{"compound": "Al4B2N4AsP", "space_group": "Cm", "method": "PET-OMat-S (machine-learned potential)", "bulk modulus [GPa]": 164}
{"compound": "Fe3GaAl2", "space_group": "P4/mmm", "method": "PBEsol", "bulk modulus [GPa]": 192}
{"compound": "TaHfMo2P4", "space_group": "Pmm2", "method": "PET-OMAD-S (machine-learned potential)", "bulk modulus [GPa]": 191}
{"compound": "HfMo4", "space_group": "R-3m", "method": "PET-OMat-S (machine-learned potential)", "bulk modulus [GPa]": 212}
{"compound": "InAl4P5", "space_group": "I-4", "method": "LDA", "bulk modulus [GPa]": 85}
{"compound": "MgTiCu2Ga2", "space_group": "P-3m1", "method": "PBEsol", "bulk modulus [GPa]": 96}
{"compound": "IrPt", "space_group": "R-3m", "method": "PET-OMAD-S (machine-learned potential)", "bulk modulus [GPa]": 293, "expt.": "Ir0.5Pt0.5 (fcc solid solution, Fm-3m): bulk modulus = 321 GPa (300 K, synchrotron XRD in diamond anvil cell)"}
{"compound": "PtCoSi", "space_group": "F-43m", "method": "PBEsol", "bulk modulus [GPa]": 221}
{"compound": "BaCaZn", "space_group": "I4mm", "method": "PET-OMAD-S (machine-learned potential)", "bulk modulus [GPa]": 19}
{"compound": "Zr2PtRuSi2", "space_group": "Pmn21", "method": "r2SCAN", "bulk modulus [GPa]": 198}
{"compound": "InAl3N3As", "space_group": "Pm", "method": "PBEsol", "bulk modulus [GPa]": 132}
{"compound": "ScTiCu4SiAl", "space_group": "P4/mmm", "method": "PET-OMAD-S (machine-learned potential)", "bulk modulus [GPa]": 126}
{"compound": "Co4P4Se3S", "space_group": "R3", "method": "LDA+U", "bulk modulus [GPa]": 169}
{"compound": "AlInGaAsP2", "space_group": "C2221", "method": "PBEsol", "bulk modulus [GPa]": 74}
{"compound": "YCo4Ga", "space_group": "F-43m", "method": "PBEsol", "bulk modulus [GPa]": 149}
{"compound": "NbMo3V8", "space_group": "P-4m2", "method": "PET-OMat-S (machine-learned potential)", "bulk modulus [GPa]": 198}
{"compound": "Rb2MgZn2Se4", "space_group": "C2/m", "method": "SevenNet-l3i5 (machine-learned potential)", "bulk modulus [GPa]": 26}
{"compound": "Ca4H5F3", "space_group": "P-43m", "method": "LDA", "bulk modulus [GPa]": 67}
{"compound": "InAl3Sb2As2", "space_group": "Amm2", "method": "SevenNet-0 (machine-learned potential)", "bulk modulus [GPa]": 53}
{"compound": "Ta2W3IrAl2", "space_group": "P4mm", "method": "MACE-MPA-0 (machine-learned potential)", "bulk modulus [GPa]": 236}
{"compound": "Ga2Al3P3N2", "space_group": "R3m", "method": "SevenNet-l3i5 (machine-learned potential)", "bulk modulus [GPa]": 92}
{"compound": "Mg3ZnSe4", "space_group": "P-43m", "method": "PET-OMat-S (machine-learned potential)", "bulk modulus [GPa]": 47}
{"compound": "VWRh6", "space_group": "P4/mmm", "method": "PET-MAD-S 1.6 (machine-learned potential)", "bulk modulus [GPa]": 249}
{"compound": "ZnCd3Se2Te2", "space_group": "Amm2", "method": "PET-MAD-S 1.6 (machine-learned potential)", "bulk modulus [GPa]": 44}